Calculated properties

ZrI4 (space group P2/c) by PET-MAD-S 1.6+D3(BJ) (machine-learned potential) -> E_f -1.37 eV per atom; vs expt.: ZrI4 (phase not stated): formation enthalpy -115.1 kcal/mol (single crystal, 298.15 K)
orthorhombic PdNi (100) surface (space group Pmmn), 5.4 Å film by DFT-PBE (remark: doubtful) -> near-Fermi-level density of states (DOS, window half-width ≈ 0.2 eV) 1.916 states/eV per atom
trigonal Si₃GeSn₂ (space group P3m1) by GFN1-xTB (tight binding) -> single-crystal elastic constant C44 23.04 GPa
trigonal SnP (112̄0) surface (space group P3̄m1), 6.2 Å film by DFT (LDA) (remark: doubtful: it includes the strain energy of another functional's geometry) -> surface energy 0.57 J/m^2
monoclinic CdZn₂O₃ (100) surface (space group C2), 5.1 Å film by DFT-PBE -> average nearest-neighbor distance 1.957 Å, separation of the film's two opposite outermost atomic planes 3.381 Å, closest atom–atom distance 1.887 Å
rhombohedral Mg₄TeSe₃ (112̄0) surface (space group R3m), 6.5 Å film by SCAN -> ionization potential (IP) 5.92 eV
w-BN by DFT-PBE -> E_f -1.16 eV per atom; vs expt.: formation enthalpy -262 kJ/mol, or -1.36 eV/atom (w-BN (wurtzitic), 298 K, derived from measured w-BN to h-BN transformation enthalpy, differential scanning calorimetry)
ZrTe5 (space group Cmcm) by r²SCAN+D3(BJ) -> atomic volume 33.7 Å³ per atom
tetragonal RuCoAl₂ (space group I4/mmm), Pt(Ru) defect, 25% Pt by DFT-r2SCAN (remark: doubtful) -> near-Fermi-level density of states (DOS, window half-width ≈ 0.4 eV) 0.260 states/eV per atom
orthorhombic FeNiB₂ (110) surface (space group Amm2), 5.2 Å film by DFT-PBEsol -> WF 5.39 eV
NiSi (space group Pmmn), under +0.75% of biaxial strain in the (001) plane by DFT-PBE -> unit cell dimension a 3.055 Å, unit cell dimension b 3.296 Å, c lattice constant 4.700 Å; vs expt.: NiSi (Pmmn): a = 3.027 Å (powder XRD, on the paper's own axes)
orthorhombic YTaSi₂ (space group Pmc2₁) by DFT-PBEsol -> near-Fermi-level density of states (DOS, window half-width ≈ 0.4 eV) 0.325 states/eV per atom
monoclinic Ti₄N₄SO (space group Cm), C(N) defect (site 1 of 2), 1 in 12 by HSE06+D3(BJ) -> calculated gap between the highest occupied and lowest unoccupied levels 1.593 eV, total magnetization of the cell 1 μB, largest local magnetic moment (spin contribution) 0.383 μB
K2NiF4-type Ba₂SnO₄ by DFT (LDA) -> atomic volume 15.8 Å³ per atom; vs expt.: volume 16.17 Å³/atom (diffraction)
monoclinic TaVO₅ (010) surface (space group P2₁/m), 9.3 Å film by DFT (LDA) -> electron affinity 5.63 eV
orthorhombic Ag₂CuSn (100) surface (space group Pmn2₁), 9.2 Å film by DFT (LDA) -> WF 4.83 eV
monoclinic Sn₃GeSSe₇ (space group Pm), nanosheet, 1 layer by PBE+D3(BJ) -> calculated minimum direct band gap 0.545 eV
monoclinic ScCu₂InO₄ (010) surface (space group C2/m), 8.1 Å film by DFT (LDA) -> electron affinity 3.83 eV
monoclinic In₂GaSb₃ (space group Cm), Cd(Ga) defect, 1 in 5 by r²SCAN+D3(BJ) -> calculated gap between the highest occupied and lowest unoccupied levels 0.000 eV
InAlO3 (space group R32), neutral In vacancy, 40-atom cell by revPBE -> total magnetization of the cell 3 μB, largest local magnetic moment (spin contribution) 0.491 μB
hexagonal Nb₃CN₂ (space group P6̄m2), Mo(Nb) defect (next to 3 C and 3 N), 1 in 12 by DFT-PBEsol -> substitution energy E_sub 0.40 eV
trigonal K₂BiAsSnS₆ (space group P3) by RPBE -> hole eff. mass (directional harmonic avg.) 0.861 m_e
wurtzite AlN (112̄0) surface, 7.8 Å film by MEAM (force field) -> surface energy 1.79 J/m^2
Cu2NiSn (space group P21/m), (010) surface, 6.4 Å film by DFT-PBEsol -> WF 4.73 eV